Simulation summary

Within DFT-r2SCAN, orthorhombic H6HfRb2 (Ama2) is found to have a theoretical band gap of 3.41 eV.
Within DFT-HSE06, monoclinic KRbS2SeSi (C2/m) is found to have a theoretical band gap of 3.41 eV.
tetragonal Fe2LaO8Pa (I-4m2) was studied in DFT-HSE06, where its theoretical band gap equals 1.78 eV.
Within DFT-HSE06, WMoSe3S (P3m1) is found to have a theoretical band gap of 0.98 eV.
Within DFT-r2SCAN, monoclinic GaMg8Rh2 (C2/m) is found to have a theoretical band gap of 0.00 eV.
Within DFT-r2SCAN, monoclinic Ag2AlZn3 (C2/c) is found to have a theoretical band gap of 0.00 eV.
hexagonal GaNbS2 (P-6m2) was studied in DFT-HSE06, where its theoretical band gap equals 0.00 eV.
KTl2Sb (Cmcm) was studied in DFT-HSE06, where its theoretical band gap equals 0.00 eV.
trigonal F9K3Li2Rh (P-3m1) was studied in DFT-HSE06, where its theoretical band gap equals 2.22 eV.
HgCdI2 (R3m) was studied in DFT-HSE06, where its theoretical band gap equals 2.49 eV.
monoclinic BiO3Sr (C2/c) was studied in DFT-r2SCAN, where its theoretical band gap equals 0.91 eV.
Within DFT-HSE06, monoclinic C14H8Br2 (P21) is found to have a theoretical band gap of 3.61 eV.
FrRb2TaTe4 (I-42m) was studied in DFT-HSE06, where its theoretical band gap equals 2.02 eV.
tetragonal F6FeMg2 (P42/mnm) was studied in DFT-HSE06, where its theoretical band gap equals 4.34 eV.
hexagonal BBaFO3Zn (P-6) was studied in DFT-HSE06, where its theoretical band gap equals 5.47 eV. Experimentally, BBaFO3Zn (P-6) has an optical gap of 5.56 eV (UV cut-off).
Within DFT-HSE06, CeGdCu2O2Se2 (P4mm) is found to have a theoretical band gap of 2.36 eV.